Measurements on LiTaO3 (R3c) find a smallest direct gap of 4.9 eV (298 K). At the HSE06@PBE level, ilmenite-type LiTaO3 (space group R-3) shows a theoretical smallest direct gap of 6.272 eV.
According to hybrid DFT (HSE06), InAlS₃ (space group R3c, rhombohedral) has a theoretical widest gap near the Fermi level of 2.724 eV and a theoretical gap between filled and empty levels of 2.724 eV.
According to DFT (PBEsol), the orthorhombic indium(II) sulfide(001) surface (space group Pnnm, orthorhombic) (film thickness 5.9 Å) has a surface energy of 0.7 J/m².
According to DFT-LDA, a 2D slab of Mg₂H₂O₃ (space group P3̄m1, trigonal) (1L nanosheet) has a theoretical smallest direct gap of 2.733 eV.
When AlP (F-43m) is measured, the band gap is 2.45 eV (300 K, indirect absorption edge). According to HSEsol, B3 aluminum monophosphide has a theoretical widest gap near the Fermi level of 2.235 eV and a theoretical gap between filled and empty levels of 2.235 eV.
At the SevenNet-0 (machine-learned potential) level, neutral antisite Ti on the Mo sublattice in TiMoN (space group P3m1, trigonal) (27-atom cell, μi = μi(pure element)) shows a defect formation energy of -1.5 eV.
At the PBEsol+D3(BJ) level, a neutral O vacancy (next to 1 Al, 2 Ga and 1 Zn) in Zn2Ga3AlO8 (space group R-3m) (28-atom cell, from the pure elements) (remark: doubtful: it includes the strain energy of another functional's geometry) shows a defect formation energy of 5.5 eV.
At the optB88-vdW level, a sheet of Zr3TaSe8 (space group P2/m) (1 layer) shows a work function of 5.3 eV.